Calculated properties

NaLiHfF6 [P312] / PET-OMat-S (machine-learned potential) / volume: 12.9 Å³ per atom
wurtzite GaP / HSE06 / volume: 20.3 Å³ per atom; vs experiment: GaP (F-43m): volume = 20.24 Å³/atom (diffraction)
Li$_4$RhO$_4$ [I4/m, No. 87] / SevenNet-l3i5 (machine-learned potential) / volume: 10.8 Å³ per atom
Cs$_2$KSnOF$_5$ [I4mm, No. 107], -2.4% [110] uniaxial strain / r2SCAN / volume: 19.4 Å³ per atom
Pb$_2$Zn$_3$Se$_3$Te$_2$ [R3m, No. 160], external pressure of 1 GPa / MACE-MPA-0 (machine-learned potential) / volume: 30.9 Å³ per atom
Li$_2$WS$_4$ [I-42m, No. 121] / optPBE-vdW / volume: 25.5 Å³ per atom
Rb$_2$TeCl$_4$Br$_2$ [I4/mmm, No. 139] / CHGNet 0.3.0 (machine-learned potential) / volume: 34.2 Å³ per atom
ordered Mg$_{0.5}$Cd$_{0.5}$InCl$_3$ [R3, No. 146] / LDA / volume: 24.3 Å³ per atom
Rb$_2$CdGeSe$_4$ [C2, No. 5] / SevenNet-0+D3(BJ) (machine-learned potential) (remark: doubtful: it relaxed to a cell whose proportions differ from the given one's by over 8%) / volume: 31.1 Å³ per atom
Mo$_3$Co$_2$NiSi$_3$ [P3m1, No. 156], -1% [1-100] uniaxial strain / HSE06 / volume: 13.9 Å³ per atom
ordered Mg$_{0.5}$Cd$_{0.5}$Te [P-3m1, No. 164] / HSE06 / volume: 27.3 Å³ per atom
Ta$_3$W$_2$Co [Cmmm, No. 65] / PET-OMat-S (machine-learned potential) / volume: 16.3 Å³ per atom
Ra$_2$SH$_2$ [I4/mmm, No. 139] / LAK / volume: 26.0 Å³ per atom
Ni$_2$Pd$_4$Cu$_3$In$_3$ [P3m1, No. 156] / r2SCAN / volume: 14.7 Å³ per atom
FePt2Ni [Pmmm] / HSE06 (remark: doubtful) / volume: 13.8 Å³ per atom
Cu$_2$ZnSnO$_4$ [P-1, No. 2], C2/m configuration / SevenNet-0 (machine-learned potential) / volume: 13.0 Å³ per atom
NiSiP$_2$ [P-4m2, No. 115], (001) biaxial strain, ε = +1% / PBEsol / volume: 16.6 Å³ per atom
PdSe [Fm-3m, No. 225] / vdW-DF2 / volume: 21.2 Å³ per atom; vs experiment: PdSe (P42/mbc): volume = 19.50 Å³/atom (153 K, diffraction)
CuPbF$_6$ [P-3, No. 147] / SevenNet-0 (machine-learned potential) (remark: doubtful: it relaxed to a cell whose proportions differ from the given one's by over 8%) / volume: 15.9 Å³ per atom
Sr2Se3 [P-1] / optB88-vdW / volume: 30.5 Å³ per atom
GeClBr [C2/m, No. 12], external pressure of 4 GPa / rev-vdW-DF2 / volume: 24.3 Å³ per atom
MnGaO$_3$ [P6$_3$/mmc, No. 194] / PBEsol / volume: 10.4 Å³ per atom
KB3S5 [P1] / r2SCAN / volume: 20.8 Å³ per atom
Mg$_2$ZrRh$_4$Ge [P4/mmm, No. 123] / HSE06 / volume: 14.8 Å³ per atom